{"compound": "monoclinic HfVMnSi2", "space_group": "C2/m", "method": "r²SCAN", "ρ [g/cm3]": 7.809, "average nearest-neighbour interatomic distance [angstrom]": 2.407, "lattice parameter along the a axis [angstrom]": 9.262, "cell length b [angstrom]": 4.004, "c lattice constant [angstrom]": 9.035, "interaxial angle β in the conventional cell [°]": 120.2}
{"compound": "ZrGe2N4", "space_group": "I-42d", "method": "HSE06", "ρ [g/cm3]": 5.950, "average nearest-neighbour interatomic distance [angstrom]": 1.880, "lattice parameter along the a axis [angstrom]": 7.295, "c lattice constant [angstrom]": 6.136, "average distance from Zr to its 8 nearest neighbors [angstrom]": 2.463, "average distance from Ge to its 8 nearest neighbors [angstrom]": 2.467}
{"compound": "orthorhombic CuGeO3", "space_group": "Pmma", "observed": "density 5.11 g/cm³, a = 8.475, b = 2.943, c = 4.802 Å (on the paper's own axes)", "method": "r²SCAN+D3(BJ)", "ρ [g/cm3]": 5.225, "average nearest-neighbour interatomic distance [angstrom]": 1.792, "lattice parameter along the a axis [angstrom]": 8.210, "cell length b [angstrom]": 2.944, "c lattice constant [angstrom]": 4.843, "average distance from Ge to its 4 nearest neighbors [angstrom]": 1.764}
{"compound": "Ti2Nb2MoNi", "space_group": "P4mm", "method": "r²SCAN", "ρ [g/cm3]": 7.630, "average nearest-neighbour interatomic distance [angstrom]": 2.695, "average distance from Ti to its 14 nearest neighbors [angstrom]": 2.928, "average distance from Nb to its 14 nearest neighbors [angstrom]": 2.929}
{"compound": "monoclinic MnAg4Pt4", "space_group": "Cm", "method": "PBEsol", "ρ [g/cm3]": 15.11, "average nearest-neighbour interatomic distance [angstrom]": 2.734, "lattice parameter along the a axis [angstrom]": 11.84, "cell length b [angstrom]": 3.965, "c lattice constant [angstrom]": 8.352, "interaxial angle β in the conventional cell [°]": 134.8}
{"compound": "tetragonal HfTa2Si2", "space_group": "P4/mbm", "method": "r²SCAN", "ρ [g/cm3]": 12.21, "average nearest-neighbour interatomic distance [angstrom]": 2.558, "lattice parameter along the a axis [angstrom]": 6.823, "c lattice constant [angstrom]": 3.484, "average distance from Hf to its 4 nearest neighbors [angstrom]": 2.696}
{"compound": "monoclinic ordered LiSr0.5Ca0.5MgSiN3", "space_group": "C2", "method": "PBEsol", "ρ [g/cm3]": 3.285, "average nearest-neighbour interatomic distance [angstrom]": 1.943, "lattice parameter along the a axis [angstrom]": 5.626, "cell length b [angstrom]": 9.890, "c lattice constant [angstrom]": 6.053, "interaxial angle β in the conventional cell [°]": 97.37}
{"compound": "orthorhombic Ti4InAg5Al6", "space_group": "Fmmm", "method": "r²SCAN", "ρ [g/cm3]": 6.313, "average nearest-neighbour interatomic distance [angstrom]": 2.789, "lattice parameter along the a axis [angstrom]": 8.177, "cell length b [angstrom]": 8.307, "c lattice constant [angstrom]": 15.61, "average distance from Ag to its 12 nearest neighbors [angstrom]": 2.869}
{"compound": "monoclinic Mg2PtAg3", "space_group": "P2/m", "method": "r²SCAN", "ρ [g/cm3]": 9.188, "average nearest-neighbour interatomic distance [angstrom]": 2.786, "average distance from Ag to its 12 nearest neighbors [angstrom]": 2.894}
{"compound": "TaMnFe2Co4As4", "space_group": "Pm", "method": "r²SCAN", "ρ [g/cm3]": 9.321, "average nearest-neighbour interatomic distance [angstrom]": 2.382, "lattice parameter along the a axis [angstrom]": 6.168, "cell length b [angstrom]": 3.695, "c lattice constant [angstrom]": 6.903, "interaxial angle β in the conventional cell [°]": 90.40}
{"compound": "A15 Nb3Ga", "space_group": "Pm-3n", "observed": "a = 5.17 Å (A15)", "method": "r²SCAN", "ρ [g/cm3]": 8.414, "average nearest-neighbour interatomic distance [angstrom]": 2.657, "lattice parameter along the a axis [angstrom]": 5.162, "average distance from Ga to its 12 nearest neighbors [angstrom]": 2.886}
{"compound": "orthorhombic CuAgMoTe4", "space_group": "P222", "method": "r²SCAN+rVV10", "ρ [g/cm3]": 6.144, "average nearest-neighbour interatomic distance [angstrom]": 2.586, "average distance from Cu to its 6 nearest neighbors [angstrom]": 2.667, "average distance from Ag to its 6 nearest neighbors [angstrom]": 2.834}